MACE-MPA-0 (machine-learned potential) gives Ta$_{6}$W$_{5}$Mo intermetallic (Immm) a cell volume per atom of 17.1 Å^3/atom.

HSE06 predicts that Co$_{4}$La$_{2}$SiGeN$_{2}$ (Amm2) (spins alternating (010) planes) has a near-Fermi-level density of states (DOS, window half-width ≈ 0.4 eV) of 0.287 states/eV per atom and a maximum spin magnetic moment on a single atom of 1.700 μB.

PBEsol gives Ga$_{4}$NbO$_{8}$ (gallium niobium oxide) (C2/m) a cell volume per atom of 11.5 Å^3/atom.

HSE06 predicts that Zn7Sn (Fm-3m) has a near-Fermi-level density of states (DOS, window half-width ≈ 0.2 eV) of 0.212 states/eV per atom.

HSE06 gives La$_{6}$InGe$_{2}$ (lanthanum indium germanide) (P$\bar{6}$2m) (on the lattice of La6InSn2) a theoretical VBM–CBM gap of 0.00 eV.

HSE06 gives WC-type RuB (at 1.5 GPa) a near-Fermi-level density of states (DOS, window half-width ≈ 0.2 eV) of 0.187 states/eV per atom and an average Fermi velocity of 9.553 10⁵ m/s.

r2SCAN+D3(BJ)-ATM predicts that CaMgV$_{2}$O$_{7}$ (calcium magnesium vanadium oxide) (C2) has a cell volume per atom of 13.1 Å^3/atom. When CaMgV2O7 (P21/c) is measured, the volume is 12.36 Å³/atom (diffraction).

B1WC gives La$_{4}$Ga$_{3}$FeO$_{12}$ (lanthanum gallium iron oxide) (P$\bar{1}$) a theoretical VBM–CBM gap of 2.71 eV.